DFT results

DFT (r2SCAN) run on TaAsCl in #160, 2D sheet, 1L (remark: doubtful) finished: vacuum work function = 5.18 eV
r2SCAN+rVV10 run on HfNi3 in #166, (0001) slab, 19.0 Å thin film finished: vacuum work function = 4.69 eV
r2SCAN+rVV10 run on 1T-CrTe2, 2D sheet, 2-layer slab finished: vacuum work function = 5.47 eV
DFT (LDA) run on NiHgAl4 in #166, (11-20) slab, 4.1 Å thin film finished: vacuum work function = 4.15 eV
DFT (PBEsol) run on Hf2Ge, (101)-oriented slab, approximately 8 Å thick, with Al on the outermost Hf sites finished: vacuum work function = 4.21 eV
DFT (PBE) run on HfCoNiSi2 in #119, (1 0 0) slab, 5.6 Å thin film finished: vacuum work function = 4.57 eV
DFT (PBEsol) run on WGeSi in #107, (1 0 0) slab, 8.1 Å thin film finished: vacuum work function = 4.93 eV
BLYP run on TiVSi4 in #38, (0 1 0) slab, 5.2 Å thin film finished: vacuum work function = 3.89 eV
DFT (LDA) run on C11b MoSi2, (1 0 0) slab, 4.8 Å thin film finished: vacuum work function = 5.10 eV; vs measured: MoSi2 (I4/mmm): work function = 4.73 eV
r2SCAN+D3(BJ) run on NbSnS4 in #10, 2D sheet, 2-layer slab finished: vacuum work function = 5.81 eV
DFT (PBE) run on ZrSnSe4, In substituting for Sn in a sheet, 1 in 6 finished: vacuum work function = 6.01 eV
PBE+SOC run on TiTe2 in #160, 2D sheet, 1L (remark: doubtful) finished: vacuum work function = 5.13 eV; vs measured: TiTe2 (1T-CdI2 type, P-3m1): work function = 5.5 eV ((001) face, very-low-energy electron diffraction)
DFT (PBEsol) run on HfZrTaS6, neutral S vacancy (next to 1 Hf and 2 Zr) in a sheet, 27-atom simulation cell (remark: doubtful: differences from other cells or methods may come from unequal k-meshes, smearings or other settings) finished: vacuum work function = 5.30 eV
DFT (PBE) run on RuCu2Al6 in #164, (10-10) slab, 10.6 Å thin film finished: vacuum work function = 4.38 eV
DFT (r2SCAN) run on δ-WN in #187, (11-20) slab, 5.7 Å thin film (remark: doubtful) finished: vacuum work function = 4.60 eV; vs measured: WN (phase not stated): work function = 5 eV (capacitor top electrode material)
DFT (PBE) run on MoRuAl4 in #65, (1 0 0) slab, 4.5 Å thin film finished: vacuum work function = 4.39 eV
DFT (LDA) run on W2Ag in #69, (0 0 1) slab, 13.9 Å thin film finished: vacuum work function = 5.91 eV
r2SCAN+rVV10 run on breithauptite (NiSb) in P63/mmc, (11-20) surface, 3.9 Å film finished: vacuum work function = 4.44 eV
DFT (PBEsol) run on Pd2GeSi in #11, (0 1 0) slab, 7.0 Å thin film finished: vacuum work function = 4.60 eV
rev-vdW-DF2 run on Zr2WTiSe8 in #12, 2D sheet, 2-layer slab finished: vacuum work function = 5.29 eV
DFT (r2SCAN) run on ScS, (110) film, about 9 Å thick, with Pb for the outermost Sc finished: vacuum work function = 2.97 eV
DFT (PBEsol) run on La2GaAl2As in Imm2, (010) surface, 4.3 Å film finished: vacuum work function = 3.21 eV
DFT (PBE) run on Hf2CN in #123, (1 1 0) slab, 6.9 Å thin film finished: vacuum work function = 2.86 eV
DFT (LDA) run on SbVS4 in P2/m, sheet, 1 layer (remark: doubtful) finished: vacuum work function = 5.74 eV